C6H2O2Cl2 (P21/c): theory against experiment

Volume. Calculations give 13.05 Å³/atom with r2SCAN+D4. In the lab it is 13.34 Å³/atom (90 K, diffraction).